DFT results

Calculations on KNaTaAsO6 (space group F-43m, cubic) with MACE-MPA-0 (machine-learned potential) yield a volume of 11.6 Å³/atom.
Calculations on PbSnBr4 (space group C2/m, monoclinic) with rev-vdW-DF2 yield a volume of 34.9 Å³/atom.
With GGA-PBEsol, we obtain for LuScSiGeO7 (space group P1) a volume of 12.4 Å³/atom.
Calculations on Cs4CdAsP (space group R3m) with r²SCAN yield a volume of 47.1 Å³/atom.
Calculations on spinel Y2CdSe4 with GGA-PBE yield a volume of 29.3 Å³/atom.
With GGA-PBEsol, we obtain for K2PtC2 (space group P-3m1) a volume of 23.2 Å³/atom.
With SevenNet-0 (machine-learned potential), we obtain for TaTiP2 (space group P4/mmm, tetragonal) a volume of 15.6 Å³/atom.
With MACE-MPA-0 (machine-learned potential), we obtain for Ca2SrPBi (space group P4/mmm) a volume of 32.3 Å³/atom.
Calculations on cubic cadmium selenide (space group F-43m, cubic) with GGA-PBE yield a volume of 29.8 Å³/atom. When CdSe (P63mc) is measured, the volume is 28.05 Å³/atom (diffraction).
Calculations on CLLC (space group I4/mmm, tetragonal) with GGA-PBE yield a volume of 31.8 Å³/atom.
With PET-OMAD-S (machine-learned potential), we obtain for InAlPSb (space group P3m1, trigonal) a volume of 27.1 Å³/atom.
With GGA-PBEsol, we obtain for gallium(III) arsenide a volume of 22.7 Å³/atom. As measured, it has a volume of 22.59 Å³/atom (diffraction).
With DFT-LDA, we obtain for anatase-type stannic oxide a volume of 13.3 Å³/atom. When SnO2 (P42/mnm) is measured, the volume is 11.92 Å³/atom (diffraction).
With GGA-PBE, we obtain for In5GaP2As4 (space group Pm, monoclinic) a volume of 27.5 Å³/atom.
With PBE+D3(BJ), we obtain for Ga2TeSe (space group Cm, monoclinic) a volume of 27.2 Å³/atom.
Calculations on lithium cuprate (space group Immm, orthorhombic) with CHGNet 0.3.0 (machine-learned potential) yield a volume of 10.1 Å³/atom. As measured, it has a volume of 9.85 Å³/atom (diffraction).
With PET-OMat-S (machine-learned potential), we obtain for Ga4PAs2Sb (space group Cm, monoclinic) a volume of 24.5 Å³/atom.
Calculations on TiNbSiGe (space group Cm, monoclinic) with GGA-PBE yield a volume of 16.0 Å³/atom.
Calculations on Zn2PI (space group R3m, rhombohedral) with SevenNet-l3i5+D3(BJ) (machine-learned potential) yield a volume of 24.7 Å³/atom.
With Stillinger-Weber (force field), we obtain for Hg5SeTe4 (space group Cm, monoclinic) a volume of 32.5 Å³/atom.
With PET-OMat-S (machine-learned potential), we obtain for FeCo5 (space group P2/m) a volume of 11.0 Å³/atom.
With GGA-PBEsol, we obtain for corundum-type In2O3 (space group R-3c) a volume of 12.7 Å³/atom. In experiments on it, the volume is 12.61 Å³/atom (diffraction).
Calculations on Si2GeC (space group P-4m2, tetragonal) with GGA-PBE yield a volume of 15.3 Å³/atom.